Simulation summary

- ordered NbMnRuAl0.75Ga0.25 (No. 215): revTPSS N(E) within ~0.4 eV of E_F 0.790 states/eV per atom, spin polarisation of the electronic states near the Fermi level -76.02 %, maximum atom-resolved spin moment 1.040 Bohr magnetons
- Mo3Se4Te4V (No. 6), -1.5% [010] uniaxial strain: DFT-PBEsol N(E) within ~0.4 eV of E_F 0.394 states/eV per atom
- Au2ScSn (No. 166): DFT-r2SCAN N(E) within ~0.4 eV of E_F 0.348 states/eV per atom
- AlMo8NiTi2 (No. 2): DFT-HSE06 N(E) within ~0.4 eV of E_F 0.678 states/eV per atom
- Ta2C (Pnma), on the lattice of Mo2C: DFT-r2SCAN N(E) within ~0.4 eV of E_F 0.259 states/eV per atom
- CoIn3 (No. 136), +1.5% [110] uniaxial strain: optPBE-vdW (remark: doubtful: the average over energy may be far from the value at the Fermi level itself, and can even change the other way) N(E) within ~0.4 eV of E_F 0.465 states/eV per atom
- Co4PdPt (No. 8), moments aligned ferromagnetically: DFT-PBEsol N(E) within ~0.4 eV of E_F 1.067 states/eV per atom, spin polarisation of the electronic states near the Fermi level -63.90 %, maximum atom-resolved spin moment 1.841 Bohr magnetons
- Ge4HfPt6 (No. 187): vdW-DF-cx N(E) within ~0.4 eV of E_F 0.345 states/eV per atom
- GeMnSc (No. 62): DFT-PBEsol N(E) within ~0.4 eV of E_F 0.812 states/eV per atom, maximum atom-resolved spin moment 2.491 Bohr magnetons
- ordered Ge2.5Si2.5C2 (No. 160), at 8 GPa: DFT-r2SCAN N(E) within ~0.4 eV of E_F 0.173 states/eV per atom
- CFe2Sc2Sn2 (No. 12), without spin polarization: DFT-PBEsol N(E) within ~0.4 eV of E_F 0.820 states/eV per atom, ΔE relative to the FM-initialized calculation 26.54 meV per Fe atom
- Hf2Zr2RuRh3 (Pm), Amm2 order with 20% unlike pairs: DFT-r2SCAN N(E) within ~0.4 eV of E_F 0.447 states/eV per atom, energy measured from that of the Amm2 ordering with an unlike-pair fraction of 40% 28.22 meV/atom
- CuMnSc4Se8 (No. 160): r2SCAN+rVV10 N(E) within ~0.4 eV of E_F 0.183 states/eV per atom, spin polarisation of the electronic states near the Fermi level 80.86 %, maximum atom-resolved spin moment 4.174 Bohr magnetons
- Ti6NbAl5 (P2/m), at 12 GPa: DFT-r2SCAN N(E) within ~0.4 eV of E_F 0.703 states/eV per atom
- Ag10AlCd (No. 12), (010) biaxial strain, ε_∥ = -2.25%, ε_⊥ = 0: DFT-r2SCAN N(E) within ~0.4 eV of E_F 0.258 states/eV per atom, strain energy 13.71 meV/atom, average in-plane stress (tensile positive) -5.981 GPa
- Cu12Sn3Sb (Fmm2): SOGGA N(E) within ~0.4 eV of E_F 0.253 states/eV per atom
- FeSn2 (Fddd): DFT-r2SCAN N(E) within ~0.4 eV of E_F 0.478 states/eV per atom, spin polarisation of the electronic states near the Fermi level -20.51 %, polycrystalline shear modulus in the Voigt-Reuss-Hill approximation 40.47 GPa, polycrystalline Young's modulus (Hill) 103.6 GPa, maximum atom-resolved spin moment 2.672 Bohr magnetons, ν (Hill average) 0.280 [experimental value: FeSn2 (C16 (CuAl2 type), I4/mcm): ordered moment 1.64 μB (for Fe, 5 K)]
- CoFe14Ni (No. 139): WC N(E) within ~0.4 eV of E_F 0.975 states/eV per atom, spin polarisation of the electronic states near the Fermi level 8.28 %, maximum atom-resolved spin moment 2.403 Bohr magnetons
- CdOZnZr4 (No. 2): DFT-HSE06 N(E) within ~0.4 eV of E_F 0.567 states/eV per atom
- Ge2Pb7Sn3 (No. 156): DFT-r2SCAN N(E) within ~0.4 eV of E_F 0.218 states/eV per atom
- ordered VTa0.5Nb0.5O4 (No. 35), AFM, alternating (110) planes: r2SCAN+rVV10 N(E) within ~0.4 eV of E_F 0.472 states/eV per atom, maximum atom-resolved spin moment 1.723 Bohr magnetons
- orthorhombic CoMnSi, (001) plane strained biaxially by +1%: AM05+SOC N(E) within ~0.4 eV of E_F 0.724 states/eV per atom, maximum atom-resolved spin moment 2.772 Bohr magnetons, largest absolute orbital contribution to an atom's magnetic moment 0.030 Bohr magnetons [experimental value: unstrained CoMnSi (Pnma): ordered moment 2.6 μB (for Mn, at 4.2 K, by neutron diffraction)]
- Al6Ni3PtRu2 (No. 123): DFT-PBEsol N(E) within ~0.4 eV of E_F 0.390 states/eV per atom, polycrystalline shear modulus in the Voigt-Reuss-Hill approximation 88.41 GPa, polycrystalline Young's modulus (Hill) 229.6 GPa, single-crystal elastic constant C11 263.9 GPa, single-crystal elastic constant C12 148.2 GPa, single-crystal elastic constant C13 149.5 GPa
- Co4NiSi9W (No. 160), -3.6% strain along the [1-100] axis, no transverse cell relaxation: DFT-r2SCAN N(E) within ~0.4 eV of E_F 0.309 states/eV per atom, strain energy 18.61 meV/atom, stress along the uniaxial loading direction (positive for tension) -13.10 GPa